Within DFT-PBE, Mg5ZnS6 in Cmmm is found to have a bulk modulus B of 76 GPa.
Within Stillinger-Weber (force field), Hg$_{4}$S$_{2}$Se$_{3}$Zn in #44 is found to have a bulk modulus B of 61 GPa.
S$_{3}$Se$_{3}$Sn$_{2}$Ti in #156 was studied in PET-OMat-S+D3(BJ) (machine-learned potential), where its bulk modulus B equals 40 GPa.
PtCoPd in P3m1 was studied in SevenNet-0 (machine-learned potential), where its bulk modulus B equals 164 GPa.
ZB AsGa was studied in PET-MAD-S 1.6 (machine-learned potential), where its bulk modulus B equals 63 GPa. Experiment gives it a bulk modulus of 74.8 GPa (zincblende).
Within DFT-PBEsol, AgAl in #166 is found to have a bulk modulus B of 104 GPa.
Within PBE+D3(BJ), ZnSnO2 in P4mm (remark: doubtful: the cell is unstable against strain in DFT) is found to have a bulk modulus B of 48 GPa.
Pt2NCl in P-4m2 was studied in MACE-MPA-0 (machine-learned potential), where its bulk modulus B equals 97 GPa.
Ta in #229 was studied in EAM (force field), where its bulk modulus B equals 192 GPa. As measured, Ta (Im-3m) has a bulk modulus of 200 GPa (300 K).
GeSi in #119 was studied in Tersoff (force field), where its bulk modulus B equals 86 GPa.
Within DFT (LDA), AlGa$_{2}$Sb$_{3}$ in #119 is found to have a bulk modulus B of 56 GPa.
Within PET-OMat-S (machine-learned potential), LiNZn in #215 is found to have a bulk modulus B of 99 GPa.
Within DFT-PBEsol, Ge$_{2}$Pd$_{2}$Th in #139 is found to have a bulk modulus B of 145 GPa.
In2PAs in P-4m2 was studied in GFN1-xTB (tight binding), where its bulk modulus B equals 60 GPa.
HgS$_{2}$Se$_{2}$Zn$_{3}$ in #8 was studied in PET-OMat-S (machine-learned potential), where its bulk modulus B equals 56 GPa.
Pd$_{2}$SiSn in #31 was studied in PET-MAD-S 1.6 (machine-learned potential), where its bulk modulus B equals 113 GPa.
AlN in #194 (NiAs-type before relaxation) was studied in MACE-MPA-0 (machine-learned potential), where its bulk modulus B equals 274 GPa. Experimentally, AlN (wurtzite, P63mc) has a bulk modulus of 210 GPa (300 K).
Within revPBE, Mo in Im-3m is found to have a bulk modulus B of 263 GPa. Experimentally, it has a bulk modulus of 272.5 GPa (298 K, isothermal).
Within SevenNet-0 (machine-learned potential), CdMg$_{3}$O$_{8}$Zn$_{4}$ in #6 is found to have a bulk modulus B of 120 GPa.
Within PET-OMat-S (machine-learned potential), Rh in #225 is found to have a bulk modulus B of 244 GPa. When Rh (Fm-3m) is measured, the bulk modulus is 270.4 GPa (300 K).
LiF in Fm-3m was studied in DFT-PBEsol, where its bulk modulus B equals 75 GPa. Experimentally, it has a bulk modulus of 69.9 GPa (4.2 K).
Within PET-MAD-S 1.6+D3(BJ) (machine-learned potential), Ga$_{2}$SSe in #187 is found to have a bulk modulus B of 36 GPa.
Within DFT-r2SCAN, Cu2ScGaO4 in P-3m1 is found to have a bulk modulus B of 157 GPa.
N$_{2}$OSi$_{2}$ in #36 was studied in PET-OMat-S+D3(BJ) (machine-learned potential), where its bulk modulus B equals 99 GPa.